DFT results

Q: What does HSEsol give for an ultrathin sheet of MoSTe (remark: doubtful: the step to a band edge, which was taken from another method's bands, may not hold here)?
A: The conduction band minimum below the vacuum level is 5.27 eV.

Task: estimate the SevenNet-l3i5 (machine-learned potential) result for monoclinic InAg7O4 [C2/m] (remark: doubtful: it relaxed to a cell whose proportions differ from the given one's by over 8%).
Answer: mean atomic volume 18.9 Å3/atom

Task: estimate the GGA-PBEsol result for orthorhombic Co2PtNi [Cmmm].
Answer: mean atomic volume 11.8 Å3/atom

Q: What does B3LYP+D3(BJ) give for sphalerite-type cadmium(II) telluride (+3.6% uniaxial strain along [001]) (remark: doubtful: it includes the strain energy of another functional's geometry)?
A: The E(ε) − E(0) is 2.686 meV/atom.

Task: estimate the LDA result for tetragonal CsCeO2 [P4/mmm] (-1% uniaxial strain along [001]).
Answer: a-axis length 4.383 Å, unit cell dimension c 4.388 Å, ρ 6.008 g/cm³, average nearest-neighbour interatomic distance 2.419 Å, shortest Ce–neighbor distance in the first coordination shell 2.191 Å and maximum first-shell Ce–neighbour separation r_max 2.191 Å

Task: estimate the PET-MAD-S 1.6 (machine-learned potential) result for orthorhombic Na3ScAs2 [Cmmm] (at 2 GPa) (remark: doubtful: it relaxed to a cell whose proportions differ from the given one's by over 8%).
Answer: mean atomic volume 27.8 Å3/atom

As measured, GaTe0.5Se0.5 (alloy, monoclinic, C2/m) has a band gap of 1.8 eV (nanostructure, photoluminescence).
Task: estimate the HSE06@PBE result for trigonal ordered GaTe0.5Se0.5 [P3m1] (at 2 GPa).
Answer: calculated Eg (direct) 0.949 eV

Q: What does TPSS give for tetragonal KLaTi2O6 [P4/mmm] (+3.6% shear strain between [100] and [001])?
A: The calculated Eg (direct) is 2.091 eV.